DFT results

monoclinic cobalt diphosphide (space group P21/c); vdW-DF-cx; lattice constant a: 5.504 Å; lattice constant b: 5.509 Å; lattice constant c: 5.579 Å; cell angle β: 114.62 degrees; vs lab value: a = 5.55, b = 5.54, c = 5.61 Å (powder, on the paper's own axes)
rutile tin dioxide (space group P42/mnm); BLYP (remark: the highest of several in any direction); LO phonon at Γ: 651 cm⁻¹
Heusler MnCo2Ge; HSEsol; energy of formation: -0.24 eV/atom; vs lab value: formation enthalpy -127 kJ/mol (give or take 0.031, at 298 K, by direct synthesis calorimetry)
spinel zinc thiochromite; vdW-DF3-opt2; energy of formation: -0.82 eV/atom
monoclinic barium pentatitanate (space group P21/c); BLYP (remark: of the electrons alone, at long wavelengths); refractive index: 2.39; birefringence: 0.0603
rhombohedral beryllium silicate (space group R-3); revTPSS; lattice constant a: 12.543 Å; lattice constant c: 8.273 Å; vs lab value: a = 12.45, c = 8.23 Å (phenakite)
trigonal Cd2EuP2 (space group P-3m1); revPBE; lattice constant a: 4.396 Å; lattice constant c: 7.186 Å; vs lab value: a = 4.324, c = 7.179 Å (powder X-ray diffraction)
rock-salt rubidium chloride; PBE+D3; longitudinal speed of sound: 3.11 km/s; transverse speed of sound: 1.70 km/s; Debye temperature: 164 K; vs lab value: longitudinal speed of sound 3.07 km/s (rock salt, 298 K, Hill average from single-crystal stiffnesses, ultrasonic pulse), transverse speed of sound 1.657 km/s (NaCl structure, polycrystal, derived from elastic constants and density, VRH average), Debye temperature 161.5 K (NaCl structure, from elastic constants, zero pressure)
scheelite-type sodium periodate; HSE06+D3; static permittivity: 7.9; vs lab value: static permittivity 6.3 (scheelite structure, polycrystal, 298 K)
monoclinic disodium octaborate (space group P21/c); DFT-r2SCAN; lattice constant a: 8.380 Å; lattice constant b: 17.788 Å; lattice constant c: 6.502 Å; cell angle β: 97.52 degrees
cubic yttrium gallium garnet (space group Ia-3d); vdW-DF3-opt2; longitudinal speed of sound: 6.94 km/s; transverse speed of sound: 3.82 km/s; Debye temperature: 558 K; vs lab value: Debye temperature 584.5 K (garnet)
M'-type yttrium tantalate; rVV10; volume: 12.6 Å³/atom; vs lab value: volume 12.25 Å³/atom (diffraction)
indium phosphide; DFT-PBEsol; bulk modulus: 67 GPa; vs lab value: bulk modulus 71 GPa (cubic)
monoclinic InCdCsTe3 (space group C2/c); vdW-DF2; volume: 45.2 Å³/atom; vs lab value: volume 39.58 Å³/atom (293 K, diffraction)
CaMn2O4 (space group Pbcm); rev-vdW-DF2; energy of formation: -2.29 eV/atom
KPb2Cl5 (space group P21/c); PBE0 (remark: it relaxed far from the starting structure; the highest of several in any direction); LO phonon at Γ: 228 cm⁻¹
willemite (zinc silicate); HSE06+D3; volume: 12.3 Å³/atom; vs lab value: volume 12.52 Å³/atom (diffraction)
fluorite terbium dioxide (space group Fm-3m), 4f electrons treated as valence; DFT (LDA); volume: 11.7 Å³/atom; vs lab value: volume 11.81 Å³/atom (diffraction)
zircon-type ScPO4 (space group I41/amd); r2SCANh (remark: the highest of several in any direction); LO phonon at Γ: 1224 cm⁻¹
D024 Pd3Hf (space group P63/mmc); DFT-r2SCAN; lattice constant a: 5.620 Å; lattice constant c: 9.228 Å; vs lab value: a = 5.593, c = 9.193 Å (D0_24)
CsCl-type thallium bromide; DFT-r2SCAN; energy of formation: -0.97 eV/atom; vs lab value: formation enthalpy -41.2 kcal/mol (298 K)
chalcopyrite zinc germanium arsenide; vdW-DF2; lattice constant a: 5.931 Å; lattice constant c: 11.739 Å; vs lab value: a = 5.672, c = 11.153 Å (chalcopyrite, 298 K)
indium antimonide, geometry: r2SCAN-rVV10; AFQMC (remark: in a supercell of 8 atoms, carried to the infinite crystal by the RPA); volume: 33.8 Å³/atom; vs lab value: volume 34.12 Å³/atom (diffraction)
rhombohedral TbRbSe2 (space group R-3m); LAK; energy of formation: -1.97 eV/atom